NF7C (space group Pc, monoclinic) | BSE on r²SCAN | N K-edge XLD: 13.73 Mb | BSE core-exciton binding energy of the first N K-edge peak: 9.3 eV
Sn2La2O7 pyrochlore | DFT-PBEsol | hole self-trapping energy from the ab initio polaron equations: 0.41 eV | hole polaron eigenvalue above the VBM from the ab initio polaron equations: 1.43 eV | RMS radius of the self-trapped hole: 2.0 angstrom | largest single-atom displacement induced by the self-trapped hole (STH): 0.16 angstrom | stabilisation energy for electron self-trapping in the polaron-equation approach: 0.00 eV | self-trapped electron level depth (ab initio polaron equations): 0.00 eV
Y3CaO2N2 (space group R-3m, rhombohedral) | DFT (r2SCAN) | formation energy from the elements: -2.61 eV atom⁻¹
Os3Sc2Si (space group P63/mmc, hexagonal), (10-11)-oriented surface | DFT (r2SCAN) | γ_surf: 2.13 J/m^2
Zn2BaP2 (space group P-3m1, trigonal) | DFT (r2SCAN) | atomic volume: 22.1 Å3/atom; vs experimental value: Zn2BaP2 (I4/mmm): volume 21.37 Å³/atom (diffraction)
RuNbB (space group Pmma, orthorhombic) | DFT (r2SCAN) | D_calc: 9.33 g/cm3 | formation energy with respect to competing phases: 9 meV atom⁻¹ | energy of cohesion: 6.93 eV atom⁻¹ | electronic DOS g(EF): 0.52 per eV per atom
Ga3Fe3Mn2 (space group Pmmm, orthorhombic) | phonons alone in PBEsol, with the spins held in order, at 300 K | electron MFP for e-ph scattering ℓe-ph(300 K): 10.4 nm | ρph(300 K): 33.55 μΩ cm
Re2BaO8 (space group P-3, trigonal) | G0W0 from r²SCAN (with r²SCAN's spin-orbit coupling added) | calculated smallest direct gap from G0W0 with spin-orbit coupling: 7.73 eV | calculated minimum direct gap minus fundamental gap from G0W0 with spin-orbit coupling: 0.03 eV